First-principles data

Compound, Space group, System, Functional, Remark, Volume [Å³/atom], expt.
Ba₅S₆Sn, C2/m, "(100) biaxial strain, ε = -1.5%", PET-OMat-S (machine-learned potential), -, 31.7, -
ordered Si₀.₁₂₅Ge₀.₈₇₅, P4̄m2, -, DFT (PBEsol), -, 22.6, -
antiperovskite GeOSr₃, Pnma, under an applied pressure of 6 GPa, DFT (LDA), -, 22.2, GeOSr3 (Pnma) at ambient pressure: volume 25.73 Å³/atom (diffraction)
B-type scandia, -, under an applied pressure of 1.5 GPa, hybrid DFT (HSE06), -, 10.9, Sc2O3 (Ia-3) at ambient pressure: volume 11.80 Å³/atom (diffraction)
Pd2Pb, P63/mmc, -, SCAN+rVV10, -, 17.6, -
AuO₂Rb, Cmcm, -, MACE-MPA-0 (machine-learned potential), -, 23.3, volume 20.89 Å³/atom (diffraction)
Br₆CeCs₂, P3̄m1, -, DFT (r2SCAN), -, 38.4, -
Al₆MoW₂, C222, -, r2SCAN+rVV10, -, 15.1, -
As₂BaO₈Ti, P3̄, -, hybrid DFT (HSE06), -, 14.7, -
Al₅Co₄Zr, P4/mmm, -, MACE-MPA-0 (machine-learned potential), -, 12.9, -
Al₆Cu, I4/mmm, "(001) biaxial strain, ε = -0.75%", SevenNet-0 (machine-learned potential), -, 15.6, -
GeI₃, R3̄, -, PBEsol+D3, -, 38.7, -
FNb₂O₇Sb, Cmmm, "(001) biaxial strain, ε = +3%", hybrid DFT (HSE06), -, 12.5, -
CrPd₃, I4/mmm, -, rMS-RPBEl, -, 14.6, -
Ru₄Sn₆Y, I4̄2m, -, PET-OMat-S (machine-learned potential), -, 21.5, -
RuSc₆Te₂, P6̄2m, -, OFR2, -, 21.6, -
MgNaSb, P4/nmm, under uniaxial strain of +2% in the [110] direction, DFT (PBEsol), -, 27.2, unstrained MgNaSb (P4/nmm): volume 27.57 Å³/atom (diffraction)
ordered In₀.₂₅Ga₀.₇₅N, Pmm2, -, PBEsol+D3(BJ), -, 12.5, -
Ag₃Ga₃Ge₂Pt, P6̄2m, -, DFT (r2SCAN), -, 17.7, -
Ag2Cu4Pd3Sn3, P3m1, -, DFT (PBEsol), -, 15.5, -
Cd₅SSeTe₃, R3m, "(0001) biaxial strain, ε = +4.5%", DFT (r2SCAN), -, 33.6, -
Na5HF4, C2/m, -, DFT (PBEsol), -, 12.7, -
PtCuGaZn, F-43m, -, MACE-MPA-0 (machine-learned potential), -, 14.1, -
Sn5S2SeTe2, R-3m, at 2 GPa, DFT (r2SCAN), -, 27.0, -
HfCuSi, P63/mmc, -, DFT (PBEsol), -, 15.1, -
SrCrPO2, P4/mmm, at 4 GPa, PET-OMat-S (machine-learned potential), -, 14.9, -
Si5C3, P-4m2, at 3 GPa, DFT (PBEsol), -, 11.6, -
FeGaNi₂, P4/mmm, under an applied pressure of 7.5 GPa, DFT (r2SCAN), doubtful, 11.2, -
AsPPo₃, P2/c, "(100) biaxial strain, ε = +2.25%", SCAN+rVV10, -, 28.8, -
Ta5W4Co, P4/mmm, -, DFT (r2SCAN), -, 16.3, -
S₆Te₂W₃Zr, Imm2, -, r2SCAN+D3(BJ), -, 20.9, -
LaCuAl4Ge2, R-3m, -, DFT (r2SCAN), -, 19.8, -